First-principles data

PBEsol+DMFT run on tetragonal TiPS (P4/nmm), cell parameters taken from ZrPS finished: largest lasting moment of a d shell in the paramagnet = 0.135 μB, largest instantaneous moment of a d shell = 1.546 μB, mass enhancement of the quasiparticles = 1.154
DFT-r2SCAN run on MgPb2Se3 (P-3m1), -1.2% biaxial strain in the (0001) plane finished: mean electron mass = 0.25 m_e
DFT-r2SCAN run on orthorhombic ordered Ga0.75Al0.25As (Amm2) finished: volume = 22.8 Å³/atom
DFT-HSE06 run on tetragonal VNi2Si2 (I4/mmm) finished: elastic constant C44 = 72.31 GPa, largest spin moment on one atom = 1.368 μB
PET-OMat-S (machine-learned potential) run on trigonal Sc3N2 (P-3m1), (0001) biaxial strain, ε = +1% finished: lowest optical phonon at the zone centre (negative if imaginary) = 140.8 cm⁻¹
HISS+SOC run on orthorhombic LaRu2Ge2N (Fmmm) finished: density of states within about 0.4 eV of the Fermi level = 0.238 states/eV per atom
MACE-MPA-0 (machine-learned potential) run on tetragonal HfAu2 (I4/mmm) finished: volume = 18.7 Å³/atom
DFT-r2SCAN run on KBO2 (I-42d) finished: volume = 10.0 Å³/atom; vs lab value: KBO2 (R-3c): volume = 14.37 Å³/atom (diffraction)